DFT results

## Al2GeS (I-42d, #122)
r²SCANh results
calculated E_g: 1.92 eV

## CeSiBO5 (P31)
DFT (r2SCAN) results
E_form: -3.21 eV/atom

## Zn16Ti7SnO32 (C2/m, #12), pH: 7
a Pourbaix diagram (r²SCAN, with tabulated energies of ions and oxides) results
thermodynamic driving force for aqueous decomposition at pH 7 and a potential of 1.23 V: 0.07 eV/atom
fraction of atoms, not counting oxygen and hydrogen, that pass into solution or the gas phase at pH 7 and a potential of 1.23 V: 67 %
volume ratio of oxygen-containing solid products to the parent phase at pH 7 and 1.23 V: 0.4

## AuCu3-type TmPt3(111) surface
DFT (r2SCAN) results
hydrogen adsorption energy calculated with the r²SCAN functional: -0.82 eV
ΔE_ads(CO) at the r²SCAN level: -2.172 eV
r2SCAN adsorption energy of H relative to that of CO: 1.35 eV

## HfTi2N4(023) surface (Cmcm, #63)
DFT (r2SCAN) results
surface energy: 1.67 J m-2

## NaSr2AlP3(210) surface (C2/m, #12)
r²SCAN+rVV10 results
surface energy: 0.86 J m-2

## ordered SrZr0.75Ti0.25O3(001) surface (P-1, #2), against: InP
band alignment (HSE06, as a correction to r²SCAN+rVV10) results
remark: from the mean of two faces 1.9 eV apart; about 1.0 eV more on a face of like energy
HSE06 limiting barrier height for carriers from InP: 0.20 eV

## Ba8Ca7CdMo8F56 (P1, #1)
r²SCAN+U results
E_form: -3.58 eV/atom